Simulation summary

[PBEsol] Ga6P4SbAs (Cm), on the lattice of In6P4SbAs: theoretical band gap = 0.00 eV
[r2SCAN0] CaMgCl4 (C2/m, #12), ε = +2% along [010], all other strain components zero: theoretical band gap = 7.53 eV
[r²SCAN] KLaRu2O6 (I-42m, #121), under biaxial strain of -0.75% in the (001) plane: theoretical band gap = 0.00 eV
[PBE] GeO2 (P63/mmc): theoretical band gap = 2.86 eV [experimental value: GeO2 (rutile, P42/mnm): band gap 4.68 eV]
[PBEsol] SrCaHfTiO6 (F-43m, #216): theoretical band gap = 2.41 eV
[HSE06@PBE] Y2TaNbO8 (Immm, #71), at 20 GPa: theoretical band gap = 4.56 eV
[r2SCAN+rVV10] HfZrS4 (P-3m1, #164), under biaxial strain of +3% in the (0001) plane: theoretical band gap = 1.30 eV
[LDA] Ga3AlSb4 (Fmm2, #42): theoretical band gap = 0.37 eV
[revPBE] As2Te3 (arsenic tritelluride), freestanding sheet: theoretical band gap = 0.63 eV
[GW (G0W0@LDA)] CsCl-type CsH (Pm-3m): theoretical band gap = 4.26 eV [experimental value: CsH (Fm-3m): band gap 4.4 eV (at zero pressure)]
[LDA (VWN)] ZrPtS4 (P2/m, #10), -4.5% biaxial strain in (100), no Poisson relaxation: theoretical band gap = 0.15 eV
[r2SCAN+rVV10] LaAl2B (P6222): theoretical band gap = 0.00 eV
[r²SCAN] GaAlBN3 (P3m1): theoretical band gap = 3.40 eV
[GLLB-SC] Pb2SiN2Cl2 (C2/m, #12), at 4 GPa: theoretical band gap = 4.01 eV
[PBEsol] Mn2PtNi5 (Pmmm, #47), -1% axial strain in the [100] direction: theoretical band gap = 0.00 eV
[HSE06@PBE] CsAsI4 (Cmmm, #65): theoretical band gap = 1.80 eV
[PBE] GeZrTa2O8 (P-4m2): theoretical band gap = 0.64 eV
[HSE06] GeSiCSn (P3m1), +2.4% biaxial strain in the (0001) plane (remark: doubtful: the step to a band edge, which was taken from another method's bands, may not hold here): theoretical band gap = 0.00 eV
[PBEsol] Ti3Co3Ge2Si (P-6, #174), under biaxial strain of +0.75% in the (10-10) plane: theoretical band gap = 0.00 eV
[AM05] Fe7Si4 (P-6m2), on the lattice of Fe7Ge4: theoretical band gap = 0.00 eV
[PW91] HfSiO4 (hafnium orthosilicate) (Cmmm, #65), at 3 GPa: theoretical band gap = 1.96 eV [experimental value: HfSiO4 (amorphous) at ambient pressure: band gap 6.0 eV]
[HSE06@PBE] Zn2NBr, sheet, +1% biaxial strain in its plane: theoretical band gap = 1.79 eV
[HSE06@PBE] Al4PAs3 (Pmm2, #25), under biaxial strain of +0.75% in the (001) plane: theoretical band gap = 2.00 eV
[HSE06@PBE] Cs3ZnBr5 (I4/mcm, #140), -4.5% biaxial strain in (001), no Poisson relaxation: theoretical band gap = 5.05 eV
[LAK] Cd7ZnSe8 (P3m1, #156): theoretical band gap = 1.45 eV
[HSE06+D3(BJ)] w-BN (P63mc), +1.5% biaxial strain in the (10-10) plane, other dimensions held: theoretical band gap = 6.51 eV [experimental value: unstrained BN (hexagonal, P63/mmc): band gap 5.95 eV (single crystal, direct)]
[PBE] InScO3 (C2/m, #12), under biaxial strain of +2% in the (010) plane: theoretical band gap = 2.54 eV
[r²SCAN] Zn3Al2O6 (R3m, #160): theoretical band gap = 2.20 eV
[HSE06] NiNb2O6 (P42/mnm): theoretical band gap = 3.45 eV [experimental value: NiNb2O6 (columbite-type orthorhombic, Pbcn): band gap 2.2 eV]
[r²SCAN] half-Heusler yttrium palladium bismuthide, +1% axial strain in the [110] direction (remark: doubtful: so small a gap may close between the k-points): theoretical band gap = 0.08 eV [experimental value: unstrained YPdBi (F-43m): band gap 0.1 eV (4.6 K, scanning tunnelling spectroscopy)]
[PBE+rVV10L] L12 La3In: theoretical band gap = 0.00 eV [experimental value: band gap 0 eV (a metal, no gap)]
[AM05] MgAl (R-3m, #166), +1.5% axial strain in the [1-100] direction: theoretical band gap = 0.00 eV [experimental value: unstrained MgAl (phase not stated): band gap 0 eV (metallic, no gap)]